Benchmark for HfV2Ga4 (I4/mmm)

### Debye temperature
| source | value | notes |
|---|---|---|
| r²SCAN | 437 K | calculated |
| lab | 419 K | calorimetric, low-temperature heat capacity |